| Crystal | Symmetry | System | Theory | Remark | Result | experimental value |
|---|---|---|---|---|---|---|
| rhombohedral Cd4ZnS4Te | R3m | Al_Cd center (site 4 of 4), 1 out of 16 | r2SCAN | - | a 4.174 Å; unit cell dimension c 51.42 Å; ⟨d⟩ from the doped site to its 4 NNs 2.312 Å; relative variation of the volume per atom -0.340 % | - |
| trigonal Ga6SbAs5 | P31m | - | r2SCAN | - | a 7.012 Å; unit cell dimension c 6.673 Å | - |
| Ge11Si | C2 | - | r2SCAN | - | a 12.64 Å; b 5.648 Å; unit cell dimension c 7.985 Å | - |
| CaLaAgSe3 | P21/m | - | HSE06 | - | a 8.557 Å; b 4.192 Å; unit cell dimension c 9.264 Å; theoretical density 5.334 g/cc; mean nearest-neighbour distance 2.846 Å; lattice parameter β (conventional cell) 101.1 degrees | - |
| orthorhombic TiSnS3Se | Imm2 | - | r2SCAN | - | a 7.039 Å; b 7.521 Å; unit cell dimension c 10.41 Å; theoretical density 4.119 g/cc; mean nearest-neighbour distance 2.496 Å; shortest nearest-neighbor distance 2.428 Å | - |
| orthorhombic La5RuSn2 | Pbam | - | r2SCAN | - | a 8.369 Å; b 12.63 Å; unit cell dimension c 4.830 Å; theoretical density 6.718 g/cc; mean nearest-neighbour distance 3.005 Å; shortest nearest-neighbor distance 2.689 Å | - |
| tetragonal Fe2Ge3 | P-4c2 | - | r2SCAN | - | a 5.486 Å; unit cell dimension c 8.886 Å | a = 5.585, c = 8.94 Å |
| tetragonal YCuOSe | P4/nmm | - | HSE06 | - | a 3.875 Å; unit cell dimension c 8.783 Å; theoretical density 6.231 g/cc; mean nearest-neighbour distance 2.373 Å; average bond length from Se to its 4 closest atoms 2.517 Å | a = 3.879, c = 8.731 Å (tetragonal layered LaCuOS-type, powder XRD) |
| cubic yttria | Ia-3 | Nb_Y center (site 1 of 2), 1 out of 16 | r2SCAN | - | a 10.57 Å; ⟨d⟩ from the doped site to its 6 NNs 2.199 Å; relative variation of the volume per atom -1.077 % | - |
| LaMn2SiN | Cmcm | - | PBEsol | not the ground state | a 3.801 Å; b 10.64 Å; unit cell dimension c 6.950 Å | - |
| trigonal Zr2TiVS8 | P-3m1 | - | r2SCAN+D3(BJ) | - | a 3.522 Å; unit cell dimension c 22.87 Å | - |
| tetragonal LaIr2Ge2 | P4/nmm | - | r2SCAN | - | a 4.289 Å; unit cell dimension c 10.17 Å; theoretical density 11.87 g/cc; mean nearest-neighbour distance 2.646 Å; shortest nearest-neighbor distance 2.477 Å | a = 4.273, c = 10.134 Å (CaBe2Ge2 type) |
| trigonal NiCu2Zn3 | P-3m1 | - | r2SCAN | - | a 4.106 Å; unit cell dimension c 9.977 Å | - |
| orthorhombic chromium sulfide chloride | Pmmn | - | r2SCAN+rVV10 | - | a 3.433 Å; b 4.764 Å; unit cell dimension c 7.310 Å | - |
| trigonal ZrTaC2 | P3m1 | Sc_Ta center (site 2 of 3), 1 out of 9 | r2SCAN | - | a 3.240 Å; unit cell dimension c 15.92 Å; ⟨d⟩ from the doped site to its 6 NNs 2.299 Å; relative variation of the volume per atom 0.538 % | - |
| rhombohedral Ba2BiTaO6 | - | Lu_Ta center, 1 out of 4 | r2SCAN | - | a 6.090 Å; unit cell dimension c 14.75 Å; ⟨d⟩ from the doped site to its 6 NNs 2.158 Å; relative variation of the volume per atom 0.130 % | - |
| monoclinic tungsten diarsenide | C2/m | - | r2SCAN | - | a 9.076 Å; b 3.349 Å; unit cell dimension c 7.711 Å; lattice parameter β (conventional cell) 119.4 degrees | a = 9.085, b = 3.318, c = 7.69 Å (powder, X-ray diffraction, on the paper's own axes) |
| triclinic Pb8S5Se3 | P1 | In_Pb center (site 3 of 8), 1 out of 16 | PBEsol | - | a 4.219 Å; b 9.424 Å; unit cell dimension c 11.12 Å; relative variation of the volume per atom -1.293 % | - |
| rhombohedral TiTaCo3Cu | R3m | - | r2SCAN | - | a 4.762 Å; unit cell dimension c 11.33 Å | - |
| monoclinic Pb4Sn3S4Se3 | Cm | Sb_S center (site 3 of 4), 1 out of 12 | PBEsol | - | a 7.249 Å; b 4.201 Å; unit cell dimension c 24.15 Å; ⟨d⟩ from the doped site to its 6 NNs 3.052 Å; relative variation of the volume per atom 0.756 % | - |
| CaLaPd5P2 | P4/mmm | Hf substituting for Ca, 1 in 4 | r2SCAN | - | a 4.191 Å; unit cell dimension c 8.829 Å; ⟨d⟩ from the doped site to its 12 NNs 2.854 Å; relative variation of the volume per atom -0.554 % | - |
| tetragonal YVGe | P4/nmm | - | PBEsol | - | a 3.859 Å | - |
| tetragonal perovskite potassium niobate | - | Ni_Nb center, Ni doping level: 25% | r2SCAN | - | a 3.943 Å; unit cell dimension c 3.943 Å; ⟨d⟩ from the doped site to its 6 NNs 1.943 Å; relative variation of the volume per atom -5.505 % | - |
| rhombohedral Cr2Ti3CN4 | R3m | - | r2SCAN | - | a 2.999 Å; unit cell dimension c 36.08 Å | - |